When Sr2HfTiO6 (Fm-3m, #225) is calculated with GGA-PBEsol, the hole mass (harmonic mean over directions) is 1.164 m_e. When Ni2MnGa (Fm-3m) is calculated with PET-OMat-S (machine-learned potential) (remark: without LO-TO splitting), the highest zone-center phonon is 249 cm-1. We ran GGA-PBE on CdP2 (P21/c) and found that its formation energy is -0.1 eV/atom. We ran HSE on zinc-blende InP (F-43m, #216) (+1% biaxial strain in the (001) plane) and found that its calculated band gap is 1.2 eV. Experimentally, unstrained InP (F-43m) has a band gap of 1.35 eV (300 K). We ran LDA on ZrTe2 (P-3m1) and found that its lowest optical phonon at the zone centre (negative if imaginary) is 103.6 cm⁻¹. When MnFePtNi9 (P3m1, #156) (-0.8% biaxial strain in the (0001) plane) is calculated with GGA-PBEsol, the magnetic moment is 1.0 μB/atom. We ran GGA-PBEsol on ScAlO3 (I4/mcm, #140) (at 3 GPa) and found that its change in volume is -1.408 %. When Zn8S7Se (P3m1) (+1.5% biaxial strain in the (0001) plane) is calculated with GGA-PBE, the energy relative to the unstrained cell is 3.512 meV/atom and the mean in-plane stress, positive in tension is 2.046 GPa. We ran GGA-PBEsol on an ultrathin sheet of SnSb2S2Te2 (+0.5% biaxial strain in its plane) (remark: without LO-TO splitting) and found that its highest zone-center phonon is 236 cm-1. When NaMgGa2Ge2 (P3m1) is calculated with GGA-PBE (remark: doubtful: it includes the strain energy of another functional's geometry), the formation energy is -0.1 eV/atom. When BiCu2InO4 (P2/m, #10) is calculated with MACE-MPA-0 (machine-learned potential), the bulk modulus is 96 GPa. We ran MACE-MPA-0 (machine-learned potential) on ordered Si0.5Ge0.25Sn0.25 (P3m1, #156) and found that its volume is 25 Å³/atom. When L10 FePt (-1.6% biaxial strain in the (001) plane) is calculated with r²SCAN, the magnetic moment is 1.7 μB/atom. Measurements on unstrained FePt (P4/mmm) find a net moment of 1.7 μB/atom. We ran HSE03 on GaAl2B3N6 (P3m1, #156) (+3% shear strain between [11-20] and [1-100]) and found that its calculated smallest direct gap is 4.790 eV. We ran GGA-PBEsol on IrCoSi2 (P2_1, #4) (+1.2% uniaxial strain along [001]) and found that its energy relative to the unstrained cell is 0.909 meV/atom and its uniaxial stress, positive in tension is 2.007 GPa. We ran r2SCAN+D3(BJ) on ReSTe (R3m, #160) and found that its density of states within about 0.2 eV of the Fermi level is 0.754 states/eV per atom and its mean Fermi velocity is 3.105 10⁵ m/s. We ran r²SCAN on TiVN2 (Pmm2, #25) (-1% biaxial strain in the (010) plane) and found that its lattice constant a is 2.636 Å, its lattice constant b is 2.832 Å, its lattice constant c is 4.828 Å, its density is 5.842 g/cm³, its mean distance to the nearest neighbour is 2.070 Å and its shortest distance from V to its first shell of neighbours is 2.045 Å. When Li2YTe2F (Cmmm, #65) is calculated with GGA-PBEsol, the electron effective mass is 0.32 m_e. When MoIrSi (F-43m, #216) is calculated with r²SCAN, the lowest optical phonon at the zone centre (negative if imaginary) is 246.1 cm⁻¹. When ZnS (P3m1) is calculated with GGA-PBE, the volume is 20 Å³/atom. In experiments on ZnS (16-layer polytype, P63mc), the volume is 19.78 Å³/atom (diffraction). When TaSiC2 (P3m1, #156) is calculated with GGA-PBEsol (remark: doubtful: it includes the strain energy of another functional's geometry), the formation energy is 0.1 eV/atom. When HfTiGeSi3 (C2, #5) is calculated with PET-OMat-S (machine-learned potential), the volume is 16 Å³/atom. We ran PET-MAD-S 1.6 (machine-learned potential) on La3Sc3Hg2C2 (P-4m2, #115) and found that its volume is 23 Å³/atom. When WN (P6_3mc, #186) (-2.4% biaxial strain in the (0001) plane) is calculated with PET-MAD-S 1.6 (machine-learned potential), the lowest optical phonon at the zone centre (negative if imaginary) is 85.53 cm⁻¹. We ran GGA-PBE on Sr2Ag2AsPb (P-6m2, #187) and found that its volume is 29 Å³/atom. We ran HSE on K3TiF7 (P4/mbm, #127) and found that its calculated smallest direct gap is 5.067 eV. When an ultrathin sheet of WS2 (+1% uniaxial strain in its plane, at right angles to a shortest lattice vector) is calculated with HSE06@PBE, the electron affinity is 3.5 eV. We ran GGA-PBE on K2TaNbO6 (P4/mmm, #123) (remark: without LO-TO splitting) and found that its highest zone-center phonon is 795 cm-1. We ran GGA-PBE on YPdZnAl (F-43m, #216) (on the lattice of ScPdZnAl) (remark: without LO-TO splitting) and found that its highest zone-center phonon is 256 cm-1. We ran PET-OMAD-S (machine-learned potential) on ZrGe4SiN8 (R3m) and found that its bulk modulus is 235 GPa. We ran r²SCAN on a sheet of In2BiSbSe3Te3 (on the lattice of BiAs2SbSe3Te3) (remark: doubtful) and found that its work function is 5.8 eV. We ran PET-OMat-S (machine-learned potential) on NbCr3O8 (Pm) and found that its lowest optical phonon at the zone centre (negative if imaginary) is -30.88 cm⁻¹.